DFT results

Al1 Ba3 N3 (P-1)
functional: r2SCAN
bulk modulus: 41 GPa

C6 Hf2 Mo2 Sc1 V1 (R-3m)
functional: r2SCAN
bulk modulus: 274 GPa

Ag1 Cd2 In1 S4 (Cm)
functional: r²SCAN+rVV10
bulk modulus: 59 GPa

NdLu3Ti4O14 (R32)
functional: PBEsol
bulk modulus: 148 GPa

C4 Cr3 Re2 (R3m)
functional: PBEsol
bulk modulus: 381 GPa

Ba3MgGeN4 (Pnna)
functional: r2SCAN
bulk modulus: 71 GPa

zinc-blende BeS (F-43m)
functional: r2SCAN
bulk modulus: 97 GPa
measured: bulk modulus = 105 GPa

YTiO3 (P1)
functional: r²SCAN+U
bulk modulus: 148 GPa
measured: YTiO3 (GdFeO3-type perovskite, Pnma): bulk modulus = 163 GPa (isothermal, from high-pressure compression)

Be1 Te2 Zn1 (R3m)
functional: r²SCAN+rVV10
bulk modulus: 56 GPa

Mo2Os7C (P-6m2)
functional: r2SCAN
bulk modulus: 393 GPa

Sr2Cu3Zn8Al6 (R-3m)
functional: PBEsol
bulk modulus: 84 GPa

SrCa3Ga4Si4 (P-6m2)
functional: r2SCAN
bulk modulus: 62 GPa

Cu2SCl (I-42d)
functional: r2SCAN
bulk modulus: 64 GPa

K1 Na1 O6 Ta1 W1 (P4bm)
functional: r2SCAN
bulk modulus: 197 GPa

Ba1 Be1 Br2 I4 K2 (Cmc2₁)
functional: r2SCAN
bulk modulus: 13 GPa

Ag1 B4 Ba4 Li2 Na1 S12 (P2₁)
functional: r2SCAN
bulk modulus: 31 GPa

Ga1 Sb1 Te1 (R-3m)
functional: r²SCAN+rVV10
bulk modulus: 23 GPa

Cd1 Cu2 O4 (P4₂/mmc)
functional: r²SCAN+U
bulk modulus: 87 GPa

Al1 Ge1 Ru2 (Fm-3m)
functional: r2SCAN
bulk modulus: 234 GPa

Al3 Cu1 (P4/mmm)
functional: PBEsol
bulk modulus: 100 GPa

HfGe2 (Fddd)
functional: r2SCAN
bulk modulus: 123 GPa

As2 Be3 (I-42d)
functional: r²SCAN+rVV10
bulk modulus: 83 GPa

Ni1 O2 Sr1 (Pmmn)
functional: r²SCAN+U
bulk modulus: 122 GPa

Cu2 O11 Ta4 (C2/c)
functional: r2SCAN
bulk modulus: 189 GPa